Computed values

Sb4N6S [Pnnm]
functional: LAK
electron effective mass: 0.32 mₑ

potarite (PdHg), +3% shear strain between [100] and [001]
functional: GGA-PBEsol
D(E) averaged from about 0.2 eV below to about 0.2 eV above E_F: 0.267 states/eV per atom
Fermi-surface average of v_F: 9.980 10⁵ m/s
strain energy E_s: 3.754 meV per atom
τ: 2.216 GPa

C2H10N2O5 [P21212], at 8 GPa
functional: DFT-LDA
calculated minimum vertical band gap: 3.074 eV

FePt6Cu [P4/mmm]
functional: GGA-PBEsol
polycrystalline longitudinal elastic wave velocity v_l: 4.522 km/s
shear sound speed (polycrystalline): 2.235 km/s
Debye temperature from elastic constants: 308.2 K

Sr2NiAu [P63/mmc]
functional: r²SCAN
K_0: 28 GPa

Nb2As2P [Cm]
functional: PET-OMat-S (machine-learned potential)
K_0: 123 GPa

CdAlInS2Te2 [C2]
functional: r²SCAN
mean In-site bond distance (CN = 4): 2.651 Å

YSi2 [C2/m]
functional: DFT-LDA
D(E) averaged from about 0.2 eV below to about 0.2 eV above E_F: 0.216 states/eV per atom
VRH shear modulus G: 62.66 GPa
modulus of elasticity (Hill average): 155.9 GPa
relative energy E_rel (reference: I41/amd structure): -23.98 meV per atom
ν_H: 0.244
polycrystalline longitudinal elastic wave velocity v_l: 6.565 km/s

Fr2KAlCl6 [Fm-3m]
functional: PET-MAD-S 1.6 (machine-learned potential)
heat of formation: -2.14 eV atom⁻¹

NaCuFeTeSe [P3m1]
functional: PET-OMat-S (machine-learned potential)
elastic stiffness constant C44: 14.64 GPa
ν_H: 0.308
polycrystalline longitudinal elastic wave velocity v_l: 3.330 km/s
shear sound speed (polycrystalline): 1.754 km/s
Debye temperature from elastic constants: 207.3 K

Zr2GePTe2 [P-4m2]
functional: r2SCAN+D3(BJ)
D(E) averaged from about 0.2 eV below to about 0.2 eV above E_F: 0.233 states/eV per atom

InGaS3 [P61]
functional: GGA-PBEsol
hole conductivity effective mass (directional harmonic mean): 1.904 mₑ

AgNi2IO6 [R3]
functional: GGA-PBEsol
remark: not the ground state
VRH shear modulus G: 32.04 GPa
modulus of elasticity (Hill average): 89.30 GPa
elastic stiffness constant C11: 227.7 GPa
elastic stiffness constant C12: 134.7 GPa
elastic stiffness constant C13: 98.34 GPa
elastic stiffness constant C33: 169.7 GPa

Ge3Si3N8 [R3], -0.75% biaxial strain in the (0001) plane
functional: G0W0+BSE
589 nm refractive index with excitonic contributions included: 2.240

VMo2 [I4/mmm]
functional: r²SCAN
lattice parameter a: 3.096 Å
c: 9.270 Å
volumetric mass density: 9.076 g/cc
mean NN distance: 2.673 Å
shortest Mo–X distance (X any atom): 2.673 Å

SrTa7O9 [P4/mmm]
functional: GGA-PBEsol
heat of formation: -2.36 eV atom⁻¹

VCr2InB4 [Pmmm]
functional: GGA-PBEsol
D(E) averaged from about 0.2 eV below to about 0.2 eV above E_F: 0.516 states/eV per atom
VRH shear modulus G: 118.0 GPa
modulus of elasticity (Hill average): 300.2 GPa
ν_H: 0.272
polycrystalline longitudinal elastic wave velocity v_l: 7.413 km/s
shear sound speed (polycrystalline): 4.146 km/s

Bi2GeO5 [Cmc21], +1.5% biaxial strain in the (001) plane
functional: HSE
calculated band gap: 3.82 eV
measured: Bi2GeO5 (orthorhombic, Cmc21): optical gap 3.35 eV (powder, nanostructure, from absorption edge near 370 nm, nanosheet microflowers, UV-vis diffuse reflectance)

TiFeGa [I4mm], on the lattice of VFeGa
functional: GGA-PBEsol
K_0: 236 GPa

Mo2WTe6 [C2/m]
functional: r2SCAN+rVV10
heat of formation: -0.08 eV atom⁻¹

Cu2ZnSiSe2Te2 [C2]
functional: rMGGAC
remark: doubtful: the run may have ended in a false, metastable or unconverged electronic or spin state
hole conductivity effective mass (directional harmonic mean): 0.377 mₑ

Fe5Ir [Cmmm]
functional: PBEsol+DMFT
calculated band gap: 0.00 eV

LaFeCN [P4/nmm], at 15 GPa
functional: PBEsol+DMFT
calculated band gap: 0.00 eV

CsScH2P2O8 [P21/c], +3% uniaxial strain along [100]
functional: r²SCAN
remark: doubtful
electron effective mass: 5.54 mₑ

AgSnGe2Te4 [P2/m]
functional: r²SCAN
shortest center-to-vertex distance in the Te coordination polyhedron: 2.944 Å
longest Te–X distance (X = first-shell neighbor): 3.072 Å

Mg2Al6N [Fm-3m], on the lattice of Mg2Sc6N
functional: WC
calculated band gap: 0.00 eV

La [I4/mmm]
functional: GGA-PBEsol
remark: doubtful: the cell is unstable against strain in DFT
elastic stiffness constant C11: 23.42 GPa
elastic stiffness constant C12: 49.44 GPa
elastic stiffness constant C13: 14.46 GPa
elastic stiffness constant C33: 47.59 GPa
elastic stiffness constant C44: 15.70 GPa

BiO2 [P42/mnm], started as rutile
functional: r²SCAN
calculated band gap: 0.00 eV
measured: BiO2 (C2/c): optical gap 2.0 eV (at an unstated temperature)

YPt2B2C [I4/mmm]
functional: PET-OMat-S (machine-learned potential)
volume per atom: 13.0 A^3/atom

RbK4CuSb2 [R-3m]
functional: GGA-PBEsol
heat of formation: -0.35 eV atom⁻¹

Ba2MgS2Br2 [I4/mmm], +1.2% biaxial strain in the (001) plane
functional: r2SCAN+D4
volume per atom: 29.5 A^3/atom

Cu3AuSn6 [R-3m], -2% uniaxial strain along [0001]
functional: r²SCAN
mean ε_trans: 0.732 %